DFT results

When K2Tl8Se5 [No. 1] is calculated with r2SCAN+rVV10, the atomic volume is 31.3 Å³/atom.

When CuCdMnSe6 [No. 7] is calculated with DFT (r2SCAN), the atomic volume is 25.3 Å³/atom.

We ran DFT (r2SCAN) on NbFeBe4 [P-6m2] and found that its atomic volume is 10.3 Å³/atom.

We ran DFT (r2SCAN) on ScZnGa [No. 187] and found that its atomic volume is 17.4 Å³/atom.

When LaAuSi [No. 74] is calculated with DFT (r2SCAN), the atomic volume is 23.2 Å³/atom.

We ran r2SCAN+rVV10 on CsHgCl2F [No. 140] and found that its atomic volume is 26.3 Å³/atom.

We ran DFT (PBE) on CaUAu4Ga4 [No. 99] and found that its atomic volume is 20.6 Å³/atom.

When CsHoSe2 [No. 194] is calculated with DFT (PBE), the atomic volume is 32.6 Å³/atom.

We ran DFT (r2SCAN) on Na4Pd7As6 [No. 229] and found that its atomic volume is 17.3 Å³/atom.

We ran DFT (PBE) on KAgNi2F6 [No. 225] and found that its atomic volume is 13.1 Å³/atom.

We ran DFT (r2SCAN) on Lu2B3C5 [No. 38] and found that its atomic volume is 9.5 Å³/atom.

When Re3S2Br5 [R3] is calculated with r2SCAN+rVV10, the atomic volume is 29.3 Å³/atom.

We ran DFT (r2SCAN) on HfNi4Ir [No. 216] and found that its atomic volume is 12.4 Å³/atom.

We ran vdW-DF3-opt2 on Er2CuCl7 [No. 5] and found that its atomic volume is 28.2 Å³/atom.

Measurements on NaNbO3 (Pmc21) find a volume of 12.28 Å³/atom (diffraction). We ran DFT (r2SCAN) on NaNbO3 [Pmc21] and found that its atomic volume is 11.9 Å³/atom.

When Cs2NaTlF6 [Fm-3m] is calculated with DFT (r2SCAN), the atomic volume is 18.2 Å³/atom.

We ran DFT (r2SCAN) on CsLiCdSe2 [I-4m2] and found that its atomic volume is 28.8 Å³/atom.

We ran DFT (r2SCAN) on ScRh2Al [No. 194] and found that its atomic volume is 16.2 Å³/atom.

We ran r2SCAN+rVV10 on CsBe2As2 [No. 139] and found that its atomic volume is 21.2 Å³/atom.

In the lab, HfGa2 (I41/amd) shows a volume of 17.36 Å³/atom (diffraction). When HfGa2 [No. 141] is calculated with DFT (PBE), the atomic volume is 17.6 Å³/atom.

We ran DFT (r2SCAN) on LiNi2Be8B [R3m] and found that its atomic volume is 8.1 Å³/atom.

We ran DFT (r2SCAN) on Na2PtH6 [No. 225] and found that its atomic volume is 10.6 Å³/atom.

Measurements on SrCl2·2H2O (C2/c) find a volume of 13.43 Å³/atom (300 K, diffraction). We ran r2SCAN+D3 on SrCl2·2H2O [No. 15] and found that its atomic volume is 13.1 Å³/atom.

When Ra(PF6)2 [R-3m] is calculated with r2SCAN+rVV10, the atomic volume is 14.5 Å³/atom.

Experimentally, SmFeO3 (Pnma) has a volume of 11.63 Å³/atom (diffraction). We ran hybrid DFT (HSE06) on SmFeO3 [No. 161] and found that its atomic volume is 11.7 Å³/atom.

When EuNbO4 [I41/a] is calculated with hybrid DFT (HSE06), the atomic volume is 12.8 Å³/atom.

When PdBrCl [No. 2] is calculated with rev-vdW-DF2, the atomic volume is 25.4 Å³/atom.

In the lab, Sr2CaTeO6 (P21/c) shows a volume of 13.91 Å³/atom (diffraction). When Sr2CaTeO6 [P21/c] is calculated with DFT (r2SCAN), the atomic volume is 13.9 Å³/atom.

When Ba3La2Cu4O11 [No. 107] is calculated with DFT (r2SCAN), the atomic volume is 14.4 Å³/atom.

We ran DFT (r2SCAN) on MgCrF3 [Pm-3m] and found that its atomic volume is 12.0 Å³/atom.

We ran r2SCAN+U+rVV10 on Tl2MnI4 [No. 65] and found that its atomic volume is 44.3 Å³/atom.

When Mn2VF6 [No. 162] is calculated with r2SCAN+U, the atomic volume is 12.6 Å³/atom.